First-principles data

According to PBEsol, PtPd2NiSi4 (Pm, No. 6) (at 4.5 GPa) has an electronic density of states near the Fermi level (within about 0.2 eV) of 0.255 states/eV per atom.
In the lab, GaN (F-43m) shows an electron mass of 0.15 m_e (zincblende). At the PW91 level, zincblende GaN shows a CBM effective mass of 0.14 m0.
At the optB88-vdW level, ordered Sn0.5Si0.125Ge0.375 (Cm, No. 8) shows a V/N of 30.1 Å³ per atom.
At the MACE-MPA-0 (machine-learned potential) level, ordered Zr0.25Ti0.75Se2 (P-4m2, No. 115) (+2% biaxial strain in the (100) plane) shows a strain energy of 2.821 meV atom⁻¹ and an avg. in-plane stress (+ = tension) of 0.884 GPa.
At the PBE+U level, Ba5Nb2V2O15 (P-3m1, No. 164) shows a total magnetic moment per atom of 0.00 μ_B/atom.
At the LDA level, HfSi2C3 (P3m1, No. 156) shows a theoretical energy gap of 0.88 eV.
In the lab, unstrained AgGaS2 (chalcopyrite, I-42d) shows a band gap of 2.6 eV (direct, approximate). According to PBE, AgGaS2 (I-42d, No. 122) (on the lattice of AgGaSe2) has a theoretical smallest valence-to-conduction band gap at the same k-point of 0.517 eV.
According to HSE06, LaTiNO2 (I2_12_12_1, No. 24) has a theoretical energy gap of 2.26 eV.
According to PBEsol, LaYSc2O6 (I-42m, No. 121) (remark: doubtful) has a harmonic average of the effective mass of holes over crystal directions of 0.996 m0.
At the r2SCAN+rVV10 level, NbMoN2 (P-3m1) (-2% biaxial strain in the (0001) plane) shows a theoretical energy gap of 0.00 eV.
At the PBEsol level, HfV (P-6m2, No. 187) shows an electronic density of states near the Fermi level (within about 0.2 eV) of 1.400 states/eV per atom, a mean Fermi velocity ⟨vF⟩ of 2.371 10⁵ m/s, a degree of spin polarisation around EF of 46.79 % and a maximum site-projected spin moment of 0.964 Bohr magnetons.
According to PET-OMat-S (machine-learned potential), TiNbRu4Al2 (P4/mmm) has a V/N of 14.5 Å³ per atom.
Experiment gives Na (Im-3m) a C44 of 4.2 GPa (300 K) and a Poisson's ratio of 0.342 (bcc). At the WC level, Na (Im-3m, No. 229) shows an elastic stiffness constant C44 of 6.22 GPa and a Poisson's ratio νH in the Hill approximation of 0.337.
According to PBE, Zn2HfSnO6 (R3, No. 146) (+1.6% biaxial strain in the (11-20) plane, other dimensions held) has a CBM effective mass of 0.27 m0.
At the PET-OMat-S (machine-learned potential) level, MnPd (Pm-3m, No. 221) (remark: not the ground state) shows an elastic stiffness constant C11 of 116.6 GPa, an elastic stiffness constant C12 of 122.0 GPa and an elastic stiffness constant C44 of 76.09 GPa.
At the PBEsol level, ordered InP0.5As0.25Sb0.25 (P-4m2, No. 115) (at 8 GPa) shows a lattice constant a of 4.158 angstrom, a c of 11.71 angstrom, a calculated density of 5.887 g/cm^3, an average nearest-neighbor distance ⟨dNN⟩ of 2.514 angstrom, a d_min(Sb–first shell) of 2.673 angstrom and a longest Sb bond length in the first coordination shell of 2.673 angstrom.
At the PBE+D3(BJ) level, W2MoReS8 (Cm, No. 8) (+2% biaxial strain in the (100) plane) shows a lattice constant a of 24.58 angstrom, a unit cell dimension b of 3.207 angstrom, a c of 5.563 angstrom, a calculated density of 7.045 g/cm^3, an average nearest-neighbor distance ⟨dNN⟩ of 2.404 angstrom and a d_min(Mo–first shell) of 2.415 angstrom.
According to MACE-MPA-0 (machine-learned potential), CoNi2Si6 (Immm) (-3% uniaxial strain along [100]) has a V/N of 13.1 Å³ per atom.
According to LDA, SnSi3O8 (Fmm2) (at 4 GPa) has a CBM effective mass of 0.97 m0.
According to LDA+U, FeOCl (P2/c, No. 13) (-0.5% uniaxial strain along [100]) has a total magnetic moment per atom of 0.00 μ_B/atom.
According to r2SCAN, SrHfAs6 (Cm, No. 8) has an electronic density of states near the Fermi level (within about 0.2 eV) of 0.360 states/eV per atom.
In experiments on unstrained FeNi2 (awaruite, Pm-3m), the density is 8.1 g/cm³ (natural mineral, specific gravity, minor Co, S and SiO2). According to PBEsol, FeNi2 (I4/mmm) (+1.6% biaxial strain in the (001) plane) has a lattice constant a of 2.511 angstrom, a c of 10.26 angstrom, a calculated density of 8.895 g/cm^3, an average nearest-neighbor distance ⟨dNN⟩ of 2.462 angstrom, a d_min(Fe–first shell) of 2.462 angstrom and a longest Fe bond length in the first coordination shell of 2.511 angstrom.
At the MACE-MPA-0 (machine-learned potential) level, IrAl2 (P4/mmm, No. 123) shows a V/N of 17.0 Å³ per atom.
According to rev-vdW-DF2, 1T-TaSe2 (P-3m1, No. 164) has a lowest zone-center optical phonon frequency (negative if imaginary) of 149.9 cm^-1.
At the WC level, a two-dimensional structure of ordered AlSe0.5S0.5 (on the lattice of Ga2SeS) shows a theoretical energy gap of 1.95 eV.
At the PET-OMat-S (machine-learned potential) level, Sn3Si3P8 (P-6) shows a V/N of 25.6 Å³ per atom.
At the CHGNet 0.3.0 (machine-learned potential) level, MnTiO4 (Cmmm, No. 65) (+1.6% biaxial strain in the (100) plane) shows a V/N of 10.5 Å³ per atom.
At the PBE level, Ca2SbCl (P3m1, No. 156) (remark: without LO-TO splitting) shows a highest-frequency Γ mode without LO–TO splitting of 231 cm^-1.
Experiment gives CoPd (phase not stated) an ordered moment of 2 μB (for Co, neutron diffraction). According to LDA, CoPd (P-6m2, No. 187) has an electronic density of states near the Fermi level (within about 0.2 eV) of 1.056 states/eV per atom, a mean Fermi velocity ⟨vF⟩ of 3.227 10⁵ m/s, a degree of spin polarisation around EF of -73.29 % and a maximum site-projected spin moment of 1.885 Bohr magnetons.
According to r2SCAN, Ni5In4Sn (Cm, No. 8) (on the lattice of Cu5In4Sn) has an average nearest-neighbor distance ⟨dNN⟩ of 2.611 angstrom and a mean first-shell distance ⟨R⟩ for the Ni site of 2.756 angstrom.
According to PBE+D3(BJ), Al4Se3S (P3m1) (+1.5% biaxial strain in the (0001) plane) has a V/N of 24.2 Å³ per atom.
In the lab, PbS (Fm-3m) shows a volume of 26.15 Å³/atom (diffraction). According to PBE, galena (PbS) (Fm-3m) has a V/N of 27.0 Å³ per atom.